| formula | space group | system | functional | remark | result | lab value |
|---|---|---|---|---|---|---|
| Al$_{5}$In$_{2}$Sb$_{7}$ | #119 | - | r²SCAN | - | calculated largest eigenvalue gap in the neighborhood of the Fermi level 1.334 eV; calculated highest occupied to lowest unoccupied eigenvalue gap 1.334 eV | - |
| CdIn2SeTe3 | P1 | neutral In-on-Se antisite, 35-atom cell | HSE | - | calculated largest eigenvalue gap in the neighborhood of the Fermi level 0.708 eV; calculated highest occupied to lowest unoccupied eigenvalue gap 0.000 eV | - |
| LiIO3 | P3 | Co substituting for Li, 1 in 6 | r²SCAN | - | calculated largest eigenvalue gap in the neighborhood of the Fermi level 2.381 eV; calculated highest occupied to lowest unoccupied eigenvalue gap 0.395 eV | undoped LiIO3 (P63): band gap = 4.0 eV (298 K) |
| ZrS$_{2}$ | #12 | neutral S vacancy (site 2 of 3), 36-atom cell | DD-PBE0 | doubtful: the run may have ended in a false, metastable or unconverged electronic or spin state | calculated largest eigenvalue gap in the neighborhood of the Fermi level 1.297 eV; M$_{tot}$ per cell 0.000 Bohr magnetons; largest atomic spin magnetic moment 0.196 Bohr magnetons | undoped ZrS2 (C6, P-3m1): band gap = 1.68 eV (indirect) |
| CaRb$_{2}$Br$_{4}$ | #12 | Br-site Te (next to 2 Ca), 1 in 20 | HSE | - | calculated largest eigenvalue gap in the neighborhood of the Fermi level 2.571 eV; calculated highest occupied to lowest unoccupied eigenvalue gap 1.774 eV; M$_{tot}$ per cell 1 Bohr magnetons | - |
| Na3InCl6 | R-3 | Te substituting for Cl, 1 in 18 | DD-r²SCANH | doubtful | calculated largest eigenvalue gap in the neighborhood of the Fermi level 3.355 eV | - |
| MgCa$_{3}$O$_{4}$ | #47 | Mg-site Zn, 1 in 4 | HISS | - | calculated largest eigenvalue gap in the neighborhood of the Fermi level 6.216 eV; calculated highest occupied to lowest unoccupied eigenvalue gap 6.216 eV | - |
| AlScN$_{2}$ | #6 | - | DD-r²SCANH | - | calculated largest eigenvalue gap in the neighborhood of the Fermi level 4.975 eV; calculated highest occupied to lowest unoccupied eigenvalue gap 4.975 eV | - |
| Sr$_{3}$GeO | #62 | O-site S, 1 in 8 | PBEsol0 | - | calculated largest eigenvalue gap in the neighborhood of the Fermi level 1.760 eV; calculated highest occupied to lowest unoccupied eigenvalue gap 1.760 eV | - |
| CuSrTeF | #129 | Sr-site Y, 25% Y | DD-RSH-CAM | - | calculated largest eigenvalue gap in the neighborhood of the Fermi level 1.454 eV; calculated highest occupied to lowest unoccupied eigenvalue gap 0.926 eV; M$_{tot}$ per cell 1 Bohr magnetons; largest atomic spin magnetic moment 0.366 Bohr magnetons | - |
| Li$_{2}$H$_{4}$O$_{2}$BrI | #25 | - | HSE | - | calculated largest eigenvalue gap in the neighborhood of the Fermi level 4.943 eV; calculated highest occupied to lowest unoccupied eigenvalue gap 4.943 eV | - |
| Mg3CdS2Se2 | Cmm2 | neutral Se vacancy, 32-atom cell | mBJ | - | calculated largest eigenvalue gap in the neighborhood of the Fermi level 2.798 eV; calculated highest occupied to lowest unoccupied eigenvalue gap 2.798 eV | - |
| Ni$_{2}$SrAs$_{2}$O$_{8}$ | #148 | O-site N (4-fold site), 1 in 32 | evGW0@r²SCAN | - | calculated largest eigenvalue gap in the neighborhood of the Fermi level 3.412 eV; calculated highest occupied to lowest unoccupied eigenvalue gap 3.412 eV | - |
| BeRbI$_{3}$ | #12 | I-site Se (3-fold site), 1 in 18 | HSE | - | calculated largest eigenvalue gap in the neighborhood of the Fermi level 3.027 eV; calculated highest occupied to lowest unoccupied eigenvalue gap 1.702 eV; M$_{tot}$ per cell 1 Bohr magnetons; largest atomic spin magnetic moment 0.434 Bohr magnetons | - |
| SnSr$_{2}$O$_{4}$ | #138 | Sn-site vanadium, 1 in 4 | HISS | doubtful | calculated largest eigenvalue gap in the neighborhood of the Fermi level 4.333 eV | undoped SnSr2O4 (Cmce): optical gap = 4.6 eV (roughly, at an unstated temperature, by optical absorption) |
| SiGe | #146 | - | r²SCAN | - | calculated largest eigenvalue gap in the neighborhood of the Fermi level 0.622 eV; calculated highest occupied to lowest unoccupied eigenvalue gap 0.622 eV | Si0.5Ge0.5 (alloy, amorphous): optical gap = 1.45 eV (film, hydrogenated a-Si,Ge:H, about 50 at.% Ge, glow discharge, Tauc plot) |
| huanzalaite (WMgO$_{4}$) | - | Mg-site Co, 1 in 8 | HSE | - | calculated largest eigenvalue gap in the neighborhood of the Fermi level 4.055 eV; calculated highest occupied to lowest unoccupied eigenvalue gap 4.055 eV; M$_{tot}$ per cell 3 Bohr magnetons; largest atomic spin magnetic moment 2.704 Bohr magnetons | undoped WMgO4 (P2/c): band gap = 4.95 eV (77 K, excitation threshold of thermally stimulated luminescence) |
| NiTeO$_{4}$ | #14 | O-site F (next to 2 Ni and 1 Te), 1 in 24 | PBE0-1/3 | doubtful: the cell isn't fully relaxed | calculated largest eigenvalue gap in the neighborhood of the Fermi level 2.204 eV; calculated highest occupied to lowest unoccupied eigenvalue gap 2.204 eV; M$_{tot}$ per cell 1 Bohr magnetons; largest atomic spin magnetic moment 1.794 Bohr magnetons | - |
| scheelite-type MoCaO$_{4}$ | - | Ca-site In, 1 in 4 | r²SCAN | - | calculated largest eigenvalue gap in the neighborhood of the Fermi level 3.127 eV; calculated highest occupied to lowest unoccupied eigenvalue gap 0.000 eV | undoped MoCaO4 (I41/a): band gap = 3.87 eV (powder, optical band gap) |
| TiHf$_{4}$SSe$_{9}$ | - | neutral Ti antisite on the Hf site (site 2 of 4) in a sheet, 30-atom cell | HSE | - | calculated largest eigenvalue gap in the neighborhood of the Fermi level 1.110 eV; calculated highest occupied to lowest unoccupied eigenvalue gap 1.110 eV | - |
| VSe$_{2}$ | - | Se-site Cl in a sheet, 1 in 24 | HSE | - | calculated largest eigenvalue gap in the neighborhood of the Fermi level 0.564 eV; calculated highest occupied to lowest unoccupied eigenvalue gap 0.564 eV; M$_{tot}$ per cell 13 Bohr magnetons; largest atomic spin magnetic moment 1.472 Bohr magnetons | - |
| TiCdK$_{2}$O$_{4}$ | #82 | - | HSE | - | calculated largest eigenvalue gap in the neighborhood of the Fermi level 4.526 eV; calculated highest occupied to lowest unoccupied eigenvalue gap 4.526 eV | - |
| InScY$_{2}$N$_{4}$ | #25 | - | GGA-PBEsol | - | calculated largest eigenvalue gap in the neighborhood of the Fermi level 0.736 eV; calculated highest occupied to lowest unoccupied eigenvalue gap 0.736 eV | - |
| Cu$_{2}$GeS$_{3}$ | #36 | Ge-site In, 1 in 6 | HSE | - | calculated largest eigenvalue gap in the neighborhood of the Fermi level 1.297 eV; calculated highest occupied to lowest unoccupied eigenvalue gap 0.000 eV | undoped Cu2GeS3 (Cc): band gap = 1.59 eV (exciton photoluminescence) |